DFT results

Experiment gives CdZn3Se4 (alloy, F-43m) a band gap of 2.46 eV (film, 15 K, photoluminescence). With TASK, we obtain for CdZn3Se4 (space group Pmm2) a calculated width of the largest electronic gap close to EF of 2.506 eV and a calculated ε(lowest unoccupied) − ε(highest occupied) of 2.506 eV. With PBEsol, we obtain for the Sr2Ca4La(11-20) surface (space group #156) (thickness t = 5.8 Å) (remark: doubtful) a density of electronic states g(E) within roughly 0.2 eV on either side of the Fermi level of 1.506 states/eV per atom. Calculations on the ordered W0.5Mo0.5(010) surface (space group #38) (thickness t = 8.9 Å) with r²SCAN yield a calculated E_gap of 0.00 eV. With HSE06, we obtain for a neutral Y vacancy in YGaGe (space group P3m1) (24-atom cell) a density of electronic states g(E) within roughly 0.4 eV on either side of the Fermi level of 0.237 states/eV per atom. With N12, we obtain for a tungsten atom occupying a chromium lattice site in CaLa2CrO6 (space group #148) (1/4 substitution) a density of electronic states g(E) within roughly 0.4 eV on either side of the Fermi level of 0.274 states/eV per atom, a spin polarization near the Fermi level of 100 %, a cell spin magnetic moment of 8 μ_B and a largest on-site spin moment of 2.401 μ_B. Calculations on the (001) surface of MgTiZn (space group P4/nmm) (10.3 Å film) with LDA yield a density of electronic states g(E) within roughly 0.2 eV on either side of the Fermi level of 0.622 states/eV per atom. Calculations on a (100) slab of UNCl (uranium nitride chloride) (space group #129) (thickness t = 11.4 Å) with PBEsol+SOC yield an E_surf of 1.01 J m⁻². With PBEsol, we obtain for a neutral barium-site vacancy (4-fold site) in Ba8IrO2 (space group #2) (33-site supercell) a density of electronic states g(E) within roughly 0.4 eV on either side of the Fermi level of 0.892 states/eV per atom. Calculations on a neutral Lu vacancy in Lu2GeSiO7 (space group Cm) (33-atom cell) with PBEsol yield a cell spin magnetic moment of 1 μ_B and a largest on-site spin moment of 0.420 μ_B. Calculations on the Ta3WMo2(101) surface (space group #123) (thickness t = 6.1 Å) with r²SCAN+SOC (remark: doubtful: it includes the strain energy of another functional's geometry) yield an E_surf of 3.41 J m⁻². With r²SCAN, we obtain for Pb substituting for Ga in GaAl2Sb3 (space group P2) (1 in 4) a substitution energy of 1.18 eV. With PBEsol, we obtain for KEuPdO3 (space group C2/m) a lattice parameter a of 13.00 angstrom, a length of lattice vector b of 3.899 angstrom and a c of 7.315 angstrom. With PBEsol, we obtain for the (100) surface of BeHgZn3Te5 (space group Imm2) (4.3 Å film) an ionization potential of 4.97 eV. Calculations on RuZn3Cd3 (space group #12) with WC (remark: doubtful: it includes the strain energy of another functional's geometry) yield an alloy formation enthalpy from the Fm-3m parent compounds RuZn6 and RuCd6 of 67.09 meV per atom. Calculations on KCdSbCl6 (space group #149) with PBEsol yield an incompressibility of 15 GPa. Calculations on the Y5PdIn4(110) surface (space group #123) (thickness t = 7.4 Å) with HISS yield a calculated E_gap of 0.00 eV. With HSE06, we obtain for the (100) surface of RbBaBr3 (space group Pmmn) (12.2 Å film) an ionization potential of 6.25 eV. Calculations on Au substituting for Hg in HgS (space group P42/mnm) (1 in 16) with HSE06 (remark: doubtful: it includes the strain energy of another functional's geometry) yield a substitution energy of 1.71 eV. With r²SCAN+SOC, we obtain for a neutral native aluminum interstitial in Sc3ZnAl3Ge2 (space group #157) (27-atom simulation cell, with respect to the elemental phases) (remark: doubtful: it includes the strain energy of another functional's geometry) an E_f of 3.80 eV. Calculations on a neutral O vacancy (site 2 of 2) in MgZnO2 (space group Pmc21) (32-atom cell) with r²SCAN yield an average displacement of first-nearest-neighbor atoms away from the defect site of -0.090 angstrom and a maximum change in position of a host atom of 0.267 angstrom. With r²SCAN, we obtain for V substituting for Al in elpasolite Rb2NaAlF6 (space group Fm-3m) (1 in 4) a lattice parameter a of 8.303 angstrom, a doped-site bond distance d_avg, averaged over the 6 nearest neighbours of 1.942 angstrom and a ΔV_atom/V_atom of 1.597 %. With PBEsol, we obtain for Hf2Nb3TiC6 (space group #12) a density of electronic states g(E) within roughly 0.4 eV on either side of the Fermi level of 0.306 states/eV per atom, a G_Hill of 207.5 GPa, a VRH Young's modulus of 501.4 GPa, a VRH Poisson's ratio of 0.208, a polycrystalline longitudinal elastic wave velocity vl of 7.772 km s⁻¹ and an isotropic aggregate VS of 4.719 km s⁻¹. Calculations on a neutral Al vacancy (site 3 of 3) in GaAlAs2 (space group P3m1) (36-atom cell) with r²SCAN yield an average displacement of first-nearest-neighbor atoms away from the defect site of -0.177 angstrom and a maximum change in position of a host atom of 0.193 angstrom. With r²SCAN, we obtain for neutral antisite chromium on the silicon sublattice in Cr5MnSi2 (space group #115) (32-site supercell) a density of electronic states g(E) within roughly 0.4 eV on either side of the Fermi level of 0.785 states/eV per atom. With vdW-DF-C09, we obtain for the Nb3IrPt2(110) surface (space group #123) (thickness t = 7.9 Å) an E_vac − EF of 4.22 eV. Calculations on a vanadium atom occupying a niobium lattice site in foordite tin niobate (1/8 substitution) with HSE06 yield a lattice parameter a of 17.06 angstrom, a length of lattice vector b of 4.845 angstrom, a c of 5.585 angstrom, a doped-site bond distance d_avg, averaged over the 6 nearest neighbours of 1.932 angstrom and a ΔV_atom/V_atom of -1.249 %. Calculations on PbVAsO6 (space group P312) with PBEsol yield an incompressibility of 111 GPa. With r²SCAN, we obtain for neutral antisite germanium on the nitrogen sublattice (site 2 of 2) in Zr8Ge2C3N3 (space group #164) (48-site supercell) an average displacement of first-nearest-neighbor atoms away from the defect site of 0.217 angstrom and a maximum change in position of a host atom of 0.269 angstrom. With r²SCAN, we obtain for TiVSi4 (space group C2/m) a minimum interatomic distance of 2.364 angstrom. Calculations on a tin atom occupying an antimony lattice site (site 2 of 2) in GeSbF5 (space group #1) (1/4 substitution) with LDA yield a cell spin magnetic moment of 1 μ_B and a largest on-site spin moment of 0.410 μ_B. With PBEsol, we obtain for the Y4CS3(100) surface (space group #139) (thickness t = 5.4 Å) a density of electronic states g(E) within roughly 0.2 eV on either side of the Fermi level of 0.384 states/eV per atom. With r²SCAN, we obtain for MgRuIrGe (space group F-43m) a lattice parameter a of 6.056 angstrom.